Calculated properties

HfVS₂Se₂, isolated sheet by PW91 -> net moment 0.18 μB per atom
BaSrRu₂O₆ (barium strontium ruthenium oxide) [Imm2], +4.5% shear, axes [001] and [100] by DFT (PBE) -> net moment 0.38 μB per atom
Ba₂NiCrO₆ (barium nickel chromium oxide) [P4/mmm] by DFT (PBEsol) -> net moment 0.09 μB per atom
rhodochrosite (MnCO3) [R-3c], -1.5% biaxial strain in the (10-10) plane, other dimensions held by SCAN -> net moment 0.00 μB per atom
Mn-Fe-Pd-Ni compound MnFePd₃Ni₃ [P4̄m2], +1% [110] uniaxial strain by DFT (PBEsol) -> net moment 1.21 μB per atom
VSnS4 [P3m1], spins alternating (0001) planes by PBE+D3(BJ) -> net moment 0.00 μB per atom
VOF [P21] by DFT (r2SCAN) -> net moment 0.67 μB per atom
Fe-Co-Ni compound Fe₃Co₂Ni [Cmmm] by DFT (PBE) -> net moment 2.10 μB per atom
BaHfCr₂O₇ (barium hafnium chromium oxide) [Imma] by hybrid DFT (HSE06) -> net moment 0.36 μB per atom
L12 NiFe₃, +0.5% [001] uniaxial strain by DFT (PBE) -> net moment 1.74 μB per atom
Nb₃VN₄ (niobium vanadium nitride) [Pm3̄m] by revPBE -> net moment 0.14 μB per atom
SrMn2VO6 [C2/m] by DFT (r2SCAN) -> net moment 0.90 μB per atom
CrSb2 [Pnnm] by DFT (LDA) (remark: not the ground state) -> net moment 0.67 μB per atom [experiment: CrSb2 (I4/mcm): saturation moment per atom = 0.4 μB (saturation moment)]
BaMnPb2 [I4/mmm] by DFT (PBE) -> net moment 0.00 μB per atom
LuMn₃CoC (lutetium manganese cobalt carbide) [P6/mmm] by DFT (PBE) -> net moment 1.17 μB per atom
hexagonal iron selenide, (0001) plane strained biaxially by -1.5% by DFT (LDA) -> net moment 1.02 μB per atom
Mn-Fe-Pt-Ni compound MnFePtNi [Pmmm], [100] axis strained by +2.4%, remaining dimensions unchanged by DFT (PBE) -> net moment 1.81 μB per atom
Pr2NiTiO6 [Fm-3m] by DFT (PBEsol) (remark: doubtful) -> net moment 0.44 μB per atom
MnFe2Ni [C2/m], +2% biaxial strain in the (001) plane by DFT (PBEsol) (remark: doubtful) -> net moment 0.51 μB per atom
Fe₃WO₆ (iron tungsten oxide) [P1̄] by DFT (r2SCAN) -> net moment 0.00 μB per atom
RbTiOSe [Pmm2] by DFT (PBEsol) -> net moment 0.25 μB per atom
Li₄MnCo₃O₈ (lithium manganese cobalt oxide) [R3̄m], (0001) in-plane biaxial strain of -3%, no out-of-plane cell relaxation by DFT (PBEsol) -> net moment 0.13 μB per atom
VCrAs₂Cl₂ [P6̄m2] by rev-vdW-DF2 -> net moment 0.07 μB per atom
CoMg₅O₆ (cobalt magnesium oxide) [P3m1] by DFT (PBE) -> net moment 0.25 μB per atom